With HSE06@PBE, we obtain for GaAl5P4As2 in Cm (biaxial ε∥ = -2%, (001) plane) a theoretical smallest direct gap of 2.359 eV.
Calculations on KLiAgF6 in P-31c with WC yield a theoretical band gap of 0.00 eV.
Calculations on LaPd2P in Cmmm with MACE-MPA-0 (machine-learned potential) yield a shear modulus (Hill average) of 35.37 GPa, a Young's modulus (Hill average) of 95.37 GPa, a Poisson's ratio (Hill average) of 0.348, a longitudinal speed of sound in a polycrystal of 4.351 km/s, a transverse speed of sound in a polycrystal of 2.100 km/s and an elastic Debye temperature of 259.7 K.
Calculations on Au2CoGeS4 in Pmn21 with DFT (PBEsol) (remark: not the ground state) yield a net magnetic moment of 0.21 μB/atom.
Calculations on Fe2Te3O12 in P2_1/c with DFT (r2SCAN) (remark: not the ground state) yield a formation energy of -0.99 eV/atom.
Calculations on WHfS2Se2 in P3m1 with r²SCAN+rVV10 yield a density of 7.454 g/cm³, a mean distance to the nearest neighbour of 2.540 Å, a lattice constant a of 3.498 Å, a lattice constant c of 12.28 Å and a mean distance from the Hf site to its 6 nearest neighbours of 2.513 Å.
Calculations on Ba2WO5 in Pnma (+0.75% shear deformation between [001] and [100]) with hybrid DFT (HSE06) yield a mean distance to the nearest neighbour of 2.087 Å, a shortest distance from Ba to its first shell of neighbours of 2.596 Å and a longest distance from Ba to its first shell of neighbours of 3.003 Å.
Calculations on PbMgYTaO6 in F-43m with DFT (PBEsol) yield a volume of 12.3 Å³/atom.
With PET-MAD-S 1.6 (machine-learned potential), we obtain for CdSnSTe in P4/mmm a bulk modulus of 53 GPa.
Calculations on WV2CrN4 in Cmmm with MACE-MPA-0 (machine-learned potential) yield a shear modulus (Hill average) of 71.06 GPa, a Young's modulus (Hill average) of 196.4 GPa, a Poisson's ratio (Hill average) of 0.382, a longitudinal speed of sound in a polycrystal of 6.358 km/s, a transverse speed of sound in a polycrystal of 2.780 km/s and an elastic Debye temperature of 451.1 K.
With optB88-vdW, we obtain for CoGeSi in P6_3/mmc (remark: doubtful: it includes the strain energy of another functional's geometry) a formation energy of 0.28 eV/atom.
Calculations on TiFe3PtNi in Amm2 with vdW-DF2 (remark: doubtful: it includes the strain energy of another functional's geometry) yield a formation energy of -0.13 eV/atom.
Calculations on TaCu in Pm-3m with DFT (PBEsol) yield a formation energy of 0.19 eV/atom.
With DFT (PBEsol), we obtain for alpha-Co in P6_3/mmc (uniaxial strain ε = -0.8% along [1-100]) a density of states within about 0.2 eV of the Fermi level of 0.853 states/eV per atom, a spin polarisation near the Fermi level of -62.43 %, a largest spin moment on one atom of 1.552 μB, an energy relative to the unstrained cell of 0.730 meV/atom and a uniaxial stress, positive in tension of -2.663 GPa. Measurements on unstrained Co (P63/mmc) find an ordered moment of 1.72 μB (for Co, 0 K, neutron diffraction).
Calculations on KTlO in C2/m with TASK yield a hole mass (harmonic mean over directions) of 1.818 m_e.
With DFT (r2SCAN), we obtain for double perovskite La2FeCoO6 in R-3 (uniaxial strain ε = -0.75% along [0001]) a mean transverse strain of 0.204 %.
With DD-r²SCANH, we obtain for Sr2SnO4 in Fddd an onset of strong absorption (10 per μm) of 5.998 eV, a reflectance at 589 nm of 6.980 %, a refractive index at 589 nm of 1.718, an extinction coefficient at 589 nm of 0.000, a refractive index at 193 nm of 2.047 and an extinction coefficient at 193 nm of 0.242.
With MACE-MPA-0+D3(BJ) (machine-learned potential), we obtain for HBr phase III in Cmc21 (remark: doubtful: it relaxed to a cell whose proportions differ from the given one's by over 8%) a volume of 23.8 Å³/atom. When HBr (Cmc21) is measured, the volume is 23.36 Å³/atom (diffraction).
Calculations on FeCu3C6N6 in P-31m (biaxial ε∥ = -1.5%, (11-20) plane) with DFT (PBEsol) yield a net magnetic moment of 0.06 μB/atom.
Calculations on CoAl3 in P6_3/mmc ([0001] axis strained by +2.25%, remaining dimensions unchanged) with hybrid DFT (HSE06) yield a theoretical band gap of 0.00 eV.
Calculations on CoCu2 in P-3m1 (biaxial ε∥ = -3%, (0001) plane) with mBEEF yield a net magnetic moment of 0.58 μB/atom.
Calculations on Ni8As2P in C2/m (biaxial ε∥ = +1.6%, (001) plane) with DFT (r2SCAN) yield a volume of 11.5 Å³/atom.
Calculations on NaAs3O4I2 in Amm2 (under an applied pressure of 4 GPa) with hybrid DFT (HSE06) yield a longest distance from O to its first shell of neighbours of 2.051 Å and a change in volume of -8.777 %.
With DFT (r2SCAN), we obtain for ordered Cs1.5Rb1.5Bi in P3m1 a volume of 55.2 Å³/atom.
With DFT (r2SCAN), we obtain for GeSb2Se2Te2 in R-3m (under an applied pressure of 1 GPa) a lattice constant a of 4.130 Å, a lattice constant c of 37.48 Å, a density of 6.561 g/cm³, a mean distance to the nearest neighbour of 2.884 Å, a shortest distance from Se to its first shell of neighbours of 2.877 Å and a longest distance from Se to its first shell of neighbours of 3.153 Å.
With DFT (PBEsol), we obtain for Y3CoAg2 in P4/mmm a density of states within about 0.2 eV of the Fermi level of 0.763 states/eV per atom, a spin polarisation near the Fermi level of -0.56 %, a shear modulus (Hill average) of 31.96 GPa, a Young's modulus (Hill average) of 84.59 GPa, an elastic constant C11 of 121.5 GPa and an elastic constant C12 of 50.23 GPa.
With hybrid DFT (HSE06), we obtain for Ag3AuHg2O8 in P-1 ([100] axis strained by +2%, remaining dimensions unchanged) a theoretical smallest direct gap of 2.040 eV, an energy relative to the unstrained cell of 2.037 meV/atom and a uniaxial stress, positive in tension of 2.936 GPa.
Calculations on MnPdPtO6 in P-31c (ferromagnetic) with LDA+U yield a largest spin moment on one atom of 3.058 μB.
Calculations on ZnAlGaSe2Te2 in C2 with DFT (PBEsol) (remark: without LO-TO splitting) yield a highest zone-center phonon frequency of 336 cm-1.
With DFT (PBEsol), we obtain for PbSnSeTe in P4mm (+1.5% uniaxial strain along [001]) (remark: doubtful: the gap is so narrow that the bands may be crossed or inverted) a theoretical band gap of 0.10 eV.
Calculations on Zr2Cu3AgSn4 in C222 with DFT-LDA yield a density of states within about 0.2 eV of the Fermi level of 0.454 states/eV per atom.
Calculations on C8H18N2Te4 in C2/m (under an applied pressure of 1 GPa) with r²SCAN+D3(BJ) yield a theoretical band gap of 0.55 eV.